| compound | symmetry | system | method | remark | mean atomic volume [Å3/atom] | experimental value |
|---|---|---|---|---|---|---|
| VTiSi2 | P4/mmm | - | DFT (LDA) | - | 15 | - |
| SnAuPdSb | P3m1 | - | DFT-PBE | - | 23 | - |
| Al2LaGe2 | P-3m1 | -1% strain applied along the [0001] axis | DFT (r2SCAN) | - | 22 | unstrained Al2LaGe2 (P-3m1): volume = 22.43 Å³/atom (diffraction) |
| B2NP | Amm2 | -1.5% strain applied along the [100] axis | PBE+D3(BJ) | - | 10 | - |
| B2 MgLi | Pm-3m | - | DFT (LDA) | - | 19 | - |
| NiRu | P4/mmm | - | DFT-PBEsol | - | 12 | - |
| CsHgBr3 | Pm-3m | - | PBE+D3(BJ) | - | 35 | volume = 38.42 Å³/atom (diffraction) |
| fluorite CdF2 | Fm-3m | - | DFT-PBEsol | - | 13 | volume = 13.03 Å³/atom (diffraction) |
| hexagonal La2O3 | - | at 4 GPa | PET-OMAD-S (machine-learned potential) | doubtful: it relaxed to a cell whose proportions differ from the given one's by over 8% | 15 | La2O3 (Ia-3) at ambient pressure: volume = 18.62 Å³/atom (diffraction) |
| MgGeN2 | R3m | under biaxial strain of +1.5% in the (0001) plane | DFT-PBE | - | 13 | - |
| Pt | Fm-3m | - | DFT-PBE | - | 16 | volume = 15.08 Å³/atom (diffraction) |
| zinc-blende TiC | F-43m | - | PET-MAD-S 1.6+D3(BJ) (machine-learned potential) | - | 13 | TiC (Fm-3m): volume = 10.13 Å³/atom (diffraction) |
| Bi2Ca3 | P-3m1 | - | DFT (LDA) | - | 33 | - |
| alpha-Sn | Fd-3m | -2% uniaxial strain along [111] | PET-OMat-S (machine-learned potential) | - | 36 | unstrained Sn (Fd-3m): volume = 34.19 Å³/atom (diffraction) |
| 2H-ZnSe | - | - | DFT-PBEsol | - | 22 | volume = 22.39 Å³/atom (diffraction) |
| MgNaAs | P4/nmm | - | DFT (LDA) | - | 22 | volume = 23.26 Å³/atom (diffraction) |